r2SCAN meta-GGA gives V_In⁰ in tetragonal InGa2Al2N5 (No. 107) (relative to the pure elements, supercell of 50 atoms) an E_f of 3.67 eV.
WC predicts that FeCoNi3 (Cmcm) has a magnetic moment per atom of 1.23 μB per atom.
r2SCAN meta-GGA predicts that a (1 1 0) slab of cubic MgTiAuAg (No. 216) (slab thickness = 11.4 Å) has a mean nearest-neighbour distance of 2.740 Å, a slab thickness between the outermost nuclei of 9.354 Å and a min. internuclear distance of 2.673 Å.
SOGGA predicts that the (110) surface of Ti5Ru3 (P4/mmm) (8.6 Å film) has an electron work function of 4.32 eV.
EAM (force field) predicts that orthorhombic Ta5Pd (No. 65) has an average volume per atom of 17.9 Å3/atom.
r2SCAN meta-GGA gives orthorhombic Y2ScIrGa3Ge2 (No. 38) a calculated band gap of 0.00 eV.
r2SCAN meta-GGA gives CaMg6Y2 (P6/mmm) a cell parameter a of 9.043 Å, a unit-cell parameter c of 3.465 Å, a density ρ of 2.461 g/cm³, a mean nearest-neighbour distance of 3.119 Å and a min. internuclear distance of 2.947 Å.
WC predicts that orthorhombic TaNbPt2Si2 (No. 31) has a N(E) within ~0.4 eV of EF of 0.546 states/eV per atom.
HSE06 hybrid DFT predicts that Sr_i⁰ in trigonal Cs2SrMnBr6 (No. 164) (supercell of 30 atoms) (remark: doubtful: the moment doesn't fit the electron count, so bands are partly filled on this k-mesh) has a calculated largest gap near EF of 1.969 eV, a calculated highest occupied to lowest unoccupied eigenvalue gap of 0.000 eV, a cell spin magnetic moment of 13.25 μB and a maximum local spin moment of 4.489 μB.
optB86b-vdW predicts that Fe2Al3Si (Fd-3m) (remark: doubtful: it includes the strain energy of another functional's geometry) has an E_form of -0.42 eV per atom.
HSE06 hybrid DFT gives tetragonal Pd4Au3Sn (No. 139) a N(E) within ~0.2 eV of EF of 0.298 states/eV per atom.
HSE06+D3 predicts that Ag2CdP2S6 (C2/c) has a calculated band gap of 3.00 eV. Experimentally, it has a band gap of 2.49 eV (298 K, diffuse reflectance).
r2SCAN meta-GGA gives orthorhombic Sc2Ni4Pt4ZnAu (No. 25) a density ρ of 12.81 g/cm³, a mean nearest-neighbour distance of 2.565 Å, a mean separation ⟨d⟩ between gold and its 16 closest neighbors of 2.979 Å and a mean separation ⟨d⟩ between zinc and its 16 closest neighbors of 2.963 Å.
HSEsol predicts that the (010) surface of Hf5TaC6 (C2/m) (9.7 Å film) has an electron work function of 3.23 eV.
HSE12s gives a (1 0 0) slab of monoclinic TiGeO4 (No. 12) (slab thickness = 14.0 Å) a calculated lowest direct bandgap of 4.228 eV.
DFT-LDA predicts that Al substituting for In in PdIn (Pm-3m) (1 in 16) (remark: doubtful: it includes the strain energy of another functional's geometry) has a substitution energy E_sub of -0.55 eV.
HSE06 hybrid DFT gives a (0 0 1) slab of monoclinic FePSe (No. 14) (slab thickness = 7.9 Å) (remark: doubtful) an electron work function of 4.92 eV.
r2SCAN meta-GGA gives tetragonal TiPt12Sn3 (No. 123) a cell parameter a of 3.993 Å and a unit-cell parameter c of 16.06 Å.
r2SCAN meta-GGA predicts that Ta_W in tetragonal WMo2Al (No. 131) (on 1 of 8 sublattice sites) has a N(E) within ~0.4 eV of EF of 0.394 states/eV per atom.
DFT-LDA gives the (311) surface of fluorite-type PtSn2 (Fm-3m) (3.9 Å film) an electron work function of 4.32 eV.
r2SCAN meta-GGA predicts that In substituting for Ca in CaCuO2 (P4/mmm) (1 in 8) has a cell parameter a of 3.856 Å, a unit-cell parameter c of 3.136 Å, a mean distance between the dopant and its 8 nearest neighbours of 2.373 Å and a change in average atomic volume of -0.438 %.
GGA-PBEsol predicts that a (1 0 0) slab of tetragonal Au6AgIn2 (No. 136) (slab thickness = 17.8 Å) has a mean nearest-neighbour distance of 2.846 Å, a slab thickness between the outermost nuclei of 16.48 Å and a min. internuclear distance of 2.757 Å.
MEAM (force field) predicts that rhombohedral Cr3Fe (No. 166) has a GH of 98.37 GPa, an isotropic Young's modulus in the Voigt–Reuss–Hill (VRH) scheme of 253.4 GPa, a single-crystal elastic constant C11 of 343.7 GPa, a single-crystal elastic constant C12 of 142.3 GPa, a single-crystal elastic constant C13 of 115.1 GPa and a single-crystal elastic constant C33 of 360.1 GPa.
PET-OMat-S+D3(BJ) (machine-learned potential) gives V_Zn⁰ in orthorhombic ScZnRhO4 (No. 74) (relative to the pure elements, supercell of 28 atoms) an E_f of 3.76 eV.